simple cubic antimony, initial space group: Pm-3m by PBE+D3(BJ) → density 7.105 g/cm³, mean distance to the nearest neighbour 3.053 Å, lattice constant a 3.053 Å, shortest distance from Sb to another atom 3.053 Å [measured: a = 3.16 Å (diffraction); Sb (grey, R-3m): density = 6.69 g/cm³]